crystal; space group; system; theory; remark; result; measured
ZrTi3O8; Pm; -2.4% uniaxial strain along [010]; DFT (PBEsol); -; atomic volume 11.9 Å3/atom; -
carbon disulfide (CS2); P42/mnm; at 0.5 GPa; DFT-LDA; -; atomic volume 21.7 Å3/atom; -
Sn2TiSe5S; Cm; -; rev-vdW-DF2; -; E_form -0.60 eV atom⁻¹; -
La5SbBi4; I4/m; uniaxial [001] strain of -2%; DFT (PBEsol); -; atomic volume 34.3 Å3/atom; -
Pd5Ni2Sb; I4/mmm; -; HSE06 hybrid DFT; -; net spin moment 0.39 Bohr magnetons per atom; -
CsRbCdNiF6; F-43m; FM; evGW0@r2SCAN; -; calculated E_gap 6.47 eV; -
Ca2TaZrO6; R3; -; DFT (PBEsol); -; "elastic stiffness c33 167.6 GPa; elastic stiffness c44 82.79 GPa; ν_H 0.321; v_L (polycrystal) 6.543 km/s; transverse wave speed c_T in a polycrystalline solid 3.357 km/s; elastic-constant Debye temperature T_D 479.7 K"; -
Fe8Hg; I4/mmm; -; PBEsol+DMFT; -; "long-time d-shell moment in the paramagnet (maximum over sites) 2.175 Bohr magnetons; highest instantaneous on-site magnetic moment of the d electrons 2.557 Bohr magnetons"; -
La2Cu2Se5; P42/m; -; MACE-MPA-0 (machine-learned potential); -; atomic volume 25.2 Å3/atom; -
Pb6S2SeTe3; Pmmm; -0.75% (001) biaxial strain; DFT (PBEsol); -; "total energy per atom referenced to zero strain 1.033 meV atom⁻¹; mean in-plane normal stress in the tension-positive convention -0.738 GPa"; -
Rb2LiHoF6; Fm-3m; -; HSE06 hybrid DFT; -; net spin moment 0.40 Bohr magnetons per atom; -
Rh5Al3; Cmmm; +2% (010) biaxial strain; DFT-LDA; -; calculated E_gap 0.00 eV; -
C6H10F6N2Si; P2/c; at 2 GPa; r2SCAN+D3(BJ); -; atomic volume 8.4 Å3/atom; C6H10F6N2Si (P2/c) at ambient pressure: volume = 9.40 Å³/atom (100 K, diffraction)
Mg2SbN3; C2/c; -; DFT (PBEsol); -; atomic volume 12.7 Å3/atom; -
La3FeIn; Pm-3m; -; PET-OMat-S (machine-learned potential); -; E_form -0.19 eV atom⁻¹; -
MgCdZn4O6; P3m1; -; r2SCAN meta-GGA; -; E_form -1.75 eV atom⁻¹; -
C8H8Fe2N8O4S2; P-1; -; HSE06+D3(BJ); doubtful: a label or description may not fit the structure that was computed; min. optical phonon freq. at Γ (imag. as negative) 24.68 1/cm; -
BaSr4Sc; Amm2; -; HSE06 hybrid DFT; -; E_form 0.25 eV atom⁻¹; -
β-beryllium oxide; -; +3% (100) biaxial strain; SCAN; -; "harmonic average of the effective mass of holes over crystal directions 1.411 m_0; median optical transition energy E_med 14.80 eV; total energy per atom referenced to zero strain 16.50 meV atom⁻¹; mean in-plane normal stress in the tension-positive convention 12.66 GPa"; -
Hf2ZrCo3; P4/mmm; -; DFT (PBEsol); -; "elastic stiffness c44 48.88 GPa; ν_H 0.370; v_L (polycrystal) 4.324 km/s; transverse wave speed c_T in a polycrystalline solid 1.967 km/s; elastic-constant Debye temperature T_D 266.3 K"; -
Ca2TaPt4Si3; P-4m2; -; SevenNet-0 (machine-learned potential); without LO-TO splitting; highest optical phonon frequency at Γ 368 1/cm; -
Sc5Ag4Si; P4/mmm; -; r2SCAN meta-GGA; -; "crystal density 5.817 g/cm3; mean nearest-neighbour (NN) spacing 2.925 Å; lattice parameter along the a axis 3.409 Å; lattice constant c 16.81 Å; average Si-site bond length (8 nearest neighbors) 2.869 Å"; -
Zn2WMoN4; P-6m2; -; SevenNet-0 (machine-learned potential); -; K_0 343 GPa; -
Mo2Re2S3Te5; P3m1; at 0.5 GPa; r2SCAN+rVV10; -; calculated E_gap 0.00 eV; -